First-principles data

## Cd5HgS6 (Cm)
r²SCAN results
length of lattice vector a: 7.216 Å
b-axis length: 12.50 Å
unit-cell edge length c: 7.216 Å
crystal density: 5.168 g cm⁻³
average nearest-neighbour interatomic distance: 2.548 Å
cell angle beta (conventional cell): 109.5 °

## rhombohedral InGaAl2O6 (indium gallium aluminum oxide) (R3)
PBEsol results
effective mass of electrons: 0.31 m_e

## MgGaAlO4 (Imma), neutral Al vacancy, 28-atom cell, from the pure elements
PET-OMat-S (machine-learned potential) results
defect formation energy: 11.5 eV

## monoclinic Mg5HgSTe3Se2 (Cm)
PBE results
remark: doubtful: it includes the strain energy of another functional's geometry
excess enthalpy over a mechanical mixture of Cm Mg5HgSTe5 and Cm Mg5HgSSe5: 13.12 meV per atom

## rhombohedral In4NAs3 (R3m), (11-20) facet, 10.2 Å film
PBEsol results
remark: doubtful: it includes the strain energy of another functional's geometry
specific surface energy: 0.4 J m-2

## TaPtAl2 (Pmc21), (010) surface, 11.3 Å film
PBEsol results
average DOS within approximately ±0.2 eV of the Fermi level: 0.777 states/eV per atom

## tetragonal Ba2ZrTiO6 (barium zirconium titanium oxide) (P4mm)
r²SCAN results
computed maximum gap around the Fermi energy: 2.900 eV
computed highest occupied to lowest unoccupied eigenvalue gap: 2.900 eV
measured: Ba2ZrTiO6 (alloy, Pm-3m): band gap 3.3 eV (diffuse reflectance)

## rhombohedral Li2BiNbO6 (lithium bismuth niobium oxide) (R-3), (11-20) facet, 7.9 Å film
PBE results
ionization potential: 7.0 eV